{"formula": "orthorhombic Sc23Al40AsO96", "sg": "C222, No. 21", "xc": "r²SCAN", "calculated E_g [eV]": 3.86}
{"formula": "GaAlO3", "sg": "Pna21", "xc": "HSE", "calculated E_g [eV]": 5.45, "experiment": "GaAlO3 (alloy, R-3c): band gap = 6.45 eV (film, XPS energy-loss onset)"}
{"formula": "monoclinic Bi6O8S", "sg": "C2/m, No. 12", "xc": "HSE", "calculated E_g [eV]": 1.78}
{"formula": "rhombohedral In6TeO12", "sg": "R-3, No. 148", "xc": "DD-r2SCANH with spin-orbit coupling", "calculated E_g [eV]": 3.81}
{"formula": "triclinic Sr15Cu8SnIr8O48", "sg": "P1, No. 1", "xc": "r2SCAN+U", "calculated E_g [eV]": 0.07}
{"formula": "Pr5As4Te", "sg": "Immm", "xc": "r²SCAN", "remark": "4f levels left out", "calculated E_g [eV]": 0.00}
{"formula": "rhombohedral ZnGaAsS", "sg": "R3m, No. 160", "xc": "DD-r2SCANH with spin-orbit coupling", "calculated E_g [eV]": 2.05}
{"formula": "GaAl3P4", "sg": "P-43m", "xc": "HSE", "calculated E_g [eV]": 2.31}
{"formula": "orthorhombic TlSnPS4", "sg": "Pna21, No. 33", "xc": "HSEsol", "calculated E_g [eV]": 2.22}
{"formula": "monoclinic Sb4Te5Se", "sg": "P2/m, No. 10", "xc": "HSE", "remark": "without spin-orbit coupling", "calculated E_g [eV]": 0.35}
{"formula": "orthorhombic Cu2GeTeS2", "sg": "Imm2, No. 44", "xc": "DD-r2SCANH with spin-orbit coupling", "calculated E_g [eV]": 0.79}
{"formula": "monoclinic BaPbO2", "sg": "C2/c, No. 15", "xc": "r²SCAN", "calculated E_g [eV]": 2.18}
{"formula": "CdI2-type PtO2", "xc": "HSE", "calculated E_g [eV]": 2.91, "experiment": "PtO2 (P-3m1): band gap = 1.3 eV (film, optical)"}
{"formula": "tetragonal CuZn2InSe4", "sg": "I-42m, No. 121", "xc": "HSE", "calculated E_g [eV]": 1.43}
{"formula": "orthorhombic Na2SiO3", "sg": "Cmc21, No. 36", "xc": "HSE06+D3", "calculated E_g [eV]": 5.93}
{"formula": "rhombohedral Bi2MgSnO6", "sg": "R3, No. 146", "xc": "r2SCAN+rVV10", "calculated E_g [eV]": 3.46}
{"formula": "tetragonal MgBe4Te5", "sg": "I-4m2, No. 119", "xc": "HSE", "calculated E_g [eV]": 2.67}
{"formula": "orthorhombic GdY3Te4I4", "sg": "Cmm2, No. 35", "xc": "HSE", "calculated E_g [eV]": 2.12}
{"formula": "Sr3Al3TaSi2O14", "sg": "P321", "xc": "HSE", "calculated E_g [eV]": 6.41}
{"formula": "trigonal Bi3AlSi6O18", "sg": "P3, No. 143", "xc": "r2SCANh", "calculated E_g [eV]": 5.19}
{"formula": "monoclinic In31GaSe32S16", "sg": "Cm, No. 8", "xc": "HSEsol", "calculated E_g [eV]": 2.29}
{"formula": "trigonal Li2CaO2", "sg": "P-3m1, No. 164", "xc": "HSE", "calculated E_g [eV]": 6.38}
{"formula": "Ruddlesden–Popper Ba3Sn2O7", "xc": "an optimally tuned hybrid with spin-orbit coupling", "calculated E_g [eV]": 4.15}
{"formula": "Mg3Fe4V6O24", "sg": "P-1", "xc": "HSE", "calculated E_g [eV]": 3.71}